Simulation summary

compound, space group, system, theory, remark, computed band gap [eV], measured
CrMo3C2N2, P-3m1, "(11-20) surface, 7.1 Å film", PBEsol, doubtful, 0.00, -
Ga3AlP2As2, Cm, "(010) surface, 5.9 Å film", PBE, -, 0.31, -
In4AsP3, P-43m, -, HSE06, -, 0.78, -
3R-WS2, #160, "ultrathin sheet, number of layers: 2", HSE06@PBE, -, 1.89, "WS2 (R3m): optical gap = 2.12 eV (nanostructure, 1 layer, 12 K, reflection contrast)"
(001)-oriented alpha-cristobalite GeO2 surface, #92, 11.0 Å slab, r2SCAN, -, 2.56, "bulk GeO2 (rutile, P42/mnm): band gap = 4.68 eV"
(11-20)-oriented SnGeSeTe surface, #160, 8.5 Å slab, PBE, -, 0.76, -
Al2B3P5, Cm, "(010) surface, 5.1 Å film", LDA, doubtful: the gap is so narrow that the bands may be crossed or inverted, 0.13, -
(110)-oriented MgZnO2 surface, #123, 17.0 Å slab, HSE06, -, 2.98, Mg0.5Zn0.5O (alloy): band gap = 4.5 eV (film)
InAs, -, -, PBE0, -, 0.00, band gap = 0.36 eV
Ga4Se3S, #8, -, HSE06@PBE, -, 1.90, -
wurtzite BN, -, -, HSE06@PBE, -, 6.58, "BN (phase not stated): band gap = 6.4 eV (300 K, indirect)"
YCo2Au2As2, #6, -, PBEsol, -, 0.00, -
(11-20)-oriented In2Ga2AlAs5 surface, #160, 4.2 Å slab, HSEsol, -, 2.27, -
GaP, -, "(110) slab, approx. thickness 12 Å, Sb instead of the outermost P", PW91, -, 0.30, -
HfZrW2N4O4, #8, -, PBEsol, -, 1.11, -
SnBi, -, "(001) slab, approx. thickness 10 Å, Al instead of the outermost Sn", PBE, -, 0.00, -
BaLaBiCl8, #5, -, PBE0@PBE, -, 5.21, -
GaAlN2, -, "(11-20) slab, ca. 8 Å thick", HSE06@PBE, -, 3.28, -
Zn2SeS, P-4m2, -, HSE06@PBE, -, 2.67, -
(110)-oriented KNaSe surface, #216, 5.2 Å slab, PBE+D3(BJ), -, 2.36, -
monoclinic GaAlO3, C2/m, "(100) surface, 17.3 Å film", HSE06@PBE, -, 5.20, "GaAlO3 (alloy, R-3c): band gap = 6.45 eV (film, XPS energy-loss onset)"
Nb4N3, Fmmm, -, SCAN, -, 0.00, "Nb4N3 (tetragonal, I4/mmm): band gap = 0 eV (a metal, no gap)"
Zr2TiSiO8, #119, -, GW (G₀W₀@PBE), -, 5.62, -
SbBr3, R-3, "sheet, 3 layers", PBE0@PBE, -, 4.20, -